Simulation summary

InAlP2 in P3m1, ε_biax = +1.6% in the (0001) plane, all other strains zero by GLLB-SC → average electron effective mass 0.21 m0
c-BN by DFT (PBEsol) → bulk modulus K 387 GPa; vs measured: bulk modulus = 382 GPa (zincblende, angle-dispersive XRD)
marcasite-type RuAs2 in Pnnm, +2% biaxial strain in the (001) plane, other dimensions held by DFT (PBEsol) → E(ε) − E(0) 18.33 meV/atom, average in-plane stress (tensile positive) 8.523 GPa
AlBN2 in R3m, under biaxial strain of +3% in the (0001) plane by DFT (PBEsol) → second-order elastic constant C33 613.8 GPa, second-order elastic constant C44 122.0 GPa, E(ε) − E(0) 25.27 meV/atom, average in-plane stress (tensile positive) 15.74 GPa, Poisson's ratio (Voigt–Reuss–Hill average) 0.276, polycrystalline longitudinal sound velocity 10.59 km s⁻¹
Ta2B in P-3m1, lattice parameters set to Ta2C values by DFT (PBE) → calculated band gap 0.0 eV; vs measured: unstrained Ta2B (C16 (Al2Cu type), I4/mcm): band gap = 0 eV (a metal, no gap)
hexagonal MgB2 by DFT (PBEsol) → mean atomic volume 9 Å^3/atom; vs measured: volume = 9.68 Å³/atom (diffraction)
Ru2GeTa in P4/mmm by MACE-MPA-0 (machine-learned potential) (remark: doubtful: the cell is unstable against strain in DFT) → second-order elastic constant C44 101.1 GPa, Poisson's ratio (Voigt–Reuss–Hill average) 0.366, polycrystalline longitudinal sound velocity 5.224 km s⁻¹, shear sound speed (polycrystalline) 2.400 km s⁻¹, Debye temperature derived from elastic moduli 327.6 K
AgBiS2 in R-3m by DFT (PBEsol) → bulk modulus K 76 GPa
NbTi3N4 in P4/mmm by DFT (PBEsol) → density of states within about 0.2 eV of the Fermi energy 0.406 states/eV per atom, Hill-averaged shear modulus GH 185.2 GPa, VRH-averaged elastic modulus E 463.1 GPa, second-order elastic constant C11 536.8 GPa, second-order elastic constant C12 265.9 GPa, second-order elastic constant C13 123.0 GPa
cubic diamond (C), -0.8% strain applied along the [001] axis by RPBE (remark: without LO-TO splitting) → maximum zone-center phonon frequency (no LO-TO splitting) 1292 1/cm; vs measured: unstrained C (diamond, Fd-3m): highest zone-centre phonon = 1331 cm⁻¹ (Raman)
antifluorite Na2Se by GW (G0W0 from PBE) → calculated band gap 3.7 eV
Sc2GaN3 in Immm, lattice parameters set to Sc2InN3 values by mBJ → calculated band gap 1.9 eV
Au2PdIn in P3m1 by DFT (PBE) (remark: doubtful) → mean Fermi velocity ⟨vF⟩ 7.746 10⁵ m/s
NaNGeO in R3m by DFT (PBEsol) (remark: without LO-TO splitting) → maximum zone-center phonon frequency (no LO-TO splitting) 1011 1/cm
AuAgIn in F-43m by PET-OMat-S (machine-learned potential) → formation energy from the elements -0.1 eV/atom
RbKMg2F6 in Fm-3m by r2SCAN meta-GGA (remark: doubtful: it includes the strain energy of another functional's geometry) → excess enthalpy over a mechanical mixture of Pm-3m KMgF3 and Pm-3m RbMgF3 3.671 meV/atom
rutile GeO2 in P42/mnm, at 1.5 GPa by DFT (PBE) → average electron effective mass 0.21 m0
Cs3Bi in Fm-3m by DFT (PBE) → average electron effective mass 0.13 m0
hcp Lu by r2SCAN meta-GGA → mean atomic volume 29 Å^3/atom; vs measured: volume = 29.50 Å³/atom (diffraction)
CaAuAs in F-43m by DFT (PBEsol) → formation energy from the elements -0.7 eV/atom
delafossite LaCuO2 in R-3m by DFT (PBEsol) (remark: without LO-TO splitting) → maximum zone-center phonon frequency (no LO-TO splitting) 648 1/cm; vs measured: highest zone-centre phonon = 652 cm⁻¹ (3-layer polytype, powder, Raman)
B3N2P in I-4m2 by DFT (PBE) → second-order elastic constant C33 556.3 GPa, second-order elastic constant C44 283.6 GPa, Poisson's ratio (Voigt–Reuss–Hill average) 0.140, hardness (Vickers, empirical estimate) 37.48 GPa, polycrystalline longitudinal sound velocity 13.45 km s⁻¹, shear sound speed (polycrystalline) 8.706 km s⁻¹
BaLi5 in P6/mmm by MACE-MPA-0 (machine-learned potential) (remark: without LO-TO splitting) → maximum zone-center phonon frequency (no LO-TO splitting) 337 1/cm
rhombohedral Al4C3, P = 10 GPa by DFT (PBEsol) → hole effective mass (harmonic mean over directions) 0.782 m0, Hill-averaged shear modulus GH 123.0 GPa, VRH-averaged elastic modulus E 307.1 GPa, second-order elastic constant C11 383.7 GPa, second-order elastic constant C12 159.1 GPa